crystal	space group	system	experiment	functional	remark	computed energy gap [eV]
K4HgP2	R-3m	-	-	DFT (LDA)	-	1.04
rock salt AgCl	-	started as P21/m	band gap = 3.3 eV (rock-salt, indirect)	GLLB-SC	-	2.35
TaVN	P4/nmm	-	-	DFT-PBEsol	-	0.00
ZrAl₂	P6/mmm	-	ZrAl2 (P63/mmc): band gap = 0 eV (a metal, no gap)	PW91	-	0.00
rock salt RbCl	Fm3̄m	-	band gap = 8.3 eV	GW (G0W0 from PBE)	-	7.86
CaCN₂	R3̄m	-	-	GW (G0W0 from PBE)	-	5.46
SrMoSe₄	I4₁/a	-	-	DFT-PBE	-	0.37
half-Heusler TiCoSb	-	+2.4% biaxial strain in the (001) plane	-	DFT-HSE06	-	1.30
4H-ZnS	P6₃mc	started as P63mc	band gap = 3.85 eV (4H)	HSE03	-	3.28
rock salt HfN	-	at 3 GPa	HfN (Fm-3m) at ambient pressure: band gap = 0 eV (a metal, no gap)	DFT-PBEsol	-	0.00
Ni₃Ge	Pm3̄m	on the lattice of Ni3Sn	-	DFT-PBEsol	-	0.00
ordered Si₀.₅Ge₀.₅	P3m1	-	Si0.5Ge0.5 (alloy, amorphous): optical gap = 1.43 eV (film, hydrogenated a-Si,Ge:H, about 50 at.% Ge, magnetron sputtered, Tauc plot)	vdW-DF2	-	0.87
In	I4/mmm	-1.2% uniaxial strain along [100]	unstrained In (I4/mmm): band gap = 0 eV (a metal, no gap)	DFT-r2SCAN	-	0.00
ordered In₀.₅Al₀.₅N	P3m1	+1.6% biaxial strain in the (0001) plane	In0.5Al0.5N (alloy, wurtzite, P63mc): optical gap = 2.56 eV (film, sputtered on sapphire, degenerate n-type 10^20-10^21 cm-3, Burstein-Moss shifted)	AM05	-	1.06
Zr3Al	Pm-3m	at 4 GPa	Zr3Al (Pm-3m) at ambient pressure: band gap = 0 eV (a metal, no gap)	DFT-PBEsol	-	0.00
TlInS₂-II	R3̄m	-	TlInS2 (C2/c): band gap = 2.2 eV (indirect)	HSE06@PBE	-	1.03
BaScGeH	P6̄m2	-	-	r2SCAN0	doubtful	1.01
GaB2N2P	I-4m2	+2.4% biaxial strain in the (001) plane	-	HSE03	-	1.60
GaScIn2N4	R-3m	-	-	DFT-r2SCAN	-	1.66
beta-Cu₃Sb	-	-	-	DFT-PBE	-	0.00
IrCu	P4/mmm	on the lattice of NiCu	-	DFT (LDA)	-	0.00
NaCl-type SrSe	-	-2.4% biaxial strain in the (001) plane	unstrained SrSe (NaCl type, Fm-3m): band gap = 3.81 eV (single crystal, 2 K, indirect, X conduction band to Gamma valence band)	DFT-PBE	-	2.03
calcite-type MgCO₃	-	+0.8% biaxial strain in the (10-10) plane	-	TPSS	-	5.26
In2AlP2As	P3m1	-	-	DFT-PBEsol	-	0.93